When KCsTeCl6 (#216) (-2% strain applied along the [110] axis) is calculated with DFT (PBEsol) (remark: doubtful), the hole mass (harmonic mean over directions) is 2.198 m_e.
When SnGeSi2O8 (Cmm2) is calculated with DFT (PBE), the electron effective mass is 0.31 electron masses.
When Zn3In (#25) (in the unit cell of CdZn3) is calculated with LDA (VWN), the density of states within about 0.2 eV of the Fermi level is 0.362 states/eV per atom and the mean Fermi velocity is 11.48 10⁵ m/s.
We ran DFT (r2SCAN) on In7Cu2Ag2Au (#3) (-1% equibiaxial strain in (001)) and found that its density of states within about 0.4 eV of the Fermi level is 0.343 states/eV per atom and its mean in-plane stress, positive in tension is -0.870 GPa.
In the lab, TiN (Fm-3m) shows a band gap of 0 eV (rock-salt (B1), a metal, no gap). We ran revPBE on rock-salt TiN (#225) and found that its calculated band gap is 0.00 eV.
When Zr2LaNaO6 (#123) is calculated with MACE-MPA-0 (machine-learned potential), the bulk modulus is 166 GPa.
We ran DFT (PBEsol) on SnInAg6 (#123) and found that its volume is 18.0 Å³ per atom.
When ZrAgZnC2 (I-4m2) (-1.6% biaxial strain in the (001) plane) is calculated with DFT (PBE) (remark: without LO-TO splitting), the highest zone-center phonon is 614 cm⁻¹.
When MoSSe (#187) is calculated with DFT (LDA), the volume is 18.2 Å³ per atom.
When ZnMgNa2As2 (#115) ((001) plane strained biaxially by +2%, remaining dimensions unchanged) is calculated with HSE06@PBE, the calculated band gap is 1.19 eV.
We ran r2SCAN+D3(BJ) on WTaS2Te2 (#8) (+2% strain applied along the [010] axis) and found that its volume is 22.3 Å³ per atom.
When CdMg3S2Se2 (Cmm2) is calculated with DFT (PBEsol), the longest distance from Se to its first shell of neighbours is 2.617 Å.
Experimentally, ZnCu (Pm-3m) has a volume of 12.77 Å³/atom (diffraction). We ran PET-OMAD-S (machine-learned potential) on β-brass (ZnCu) (#221) and found that its volume is 12.3 Å³ per atom.
We ran DFT (PBE) on Ni3Ru3Sc2C2 (#115) (+1% equibiaxial strain in (001)) and found that its calculated band gap is 0.00 eV.
We ran LAK on rutile GeO2 (-3% equibiaxial strain in (001)) and found that its hole mass (harmonic mean over directions) is 1.266 m_e, its energy relative to the unstrained cell is 24.73 meV/atom and its mean in-plane stress, positive in tension is -14.26 GPa.
Experiment gives TiRb2Cl6 (Fm-3m) a volume of 27.13 Å³/atom (diffraction). When vacancy-ordered double perovskite TiRb2Cl6 (#225) is calculated with SCAN, the volume is 27.3 Å³ per atom.
We ran DFT (PBE) on ordered In0.5Ga0.5Se (#123) (+4.5% equibiaxial strain in (001)) and found that its density of states within about 0.2 eV of the Fermi level is 0.393 states/eV per atom and its mean in-plane stress, positive in tension is 2.779 GPa.
When TiO2 (phase not stated) is measured, the band gap is 3.0 eV (bulk). We ran PBE+U on cubic TiO2 (#225) and found that its calculated band gap is 1.65 eV.
We ran PET-OMat-S (machine-learned potential) on Y3Sc4N7 (#12) and found that its volume is 12.9 Å³ per atom.
We ran PBE+D3(BJ) on Mo2WNbS8 (#8) (+2.4% strain applied along the [010] axis) and found that its volume is 17.6 Å³ per atom.
When SnMgS2 (#129) is calculated with DFT (r2SCAN), the calculated smallest direct gap is 1.214 eV.
We ran DFT (PBEsol) on ordered Zr0.5Ti0.5Ir2 (#216) (P = 15 GPa) and found that its density of states within about 0.2 eV of the Fermi level is 1.019 states/eV per atom.
When WMoS4 (P-3m1) is calculated with GFN1-xTB (tight binding) (remark: doubtful: it relaxed to a cell whose proportions differ from the given one's by over 8%), the volume is 17.3 Å³ per atom.
When a 2D sheet of ordered Mg0.5Cd0.5Cl2 (uniaxial strain ε_yy = -2%, y in-plane and ⊥ shortest lattice vector) is calculated with DFT (PBEsol), the electron affinity is 3.55 eV.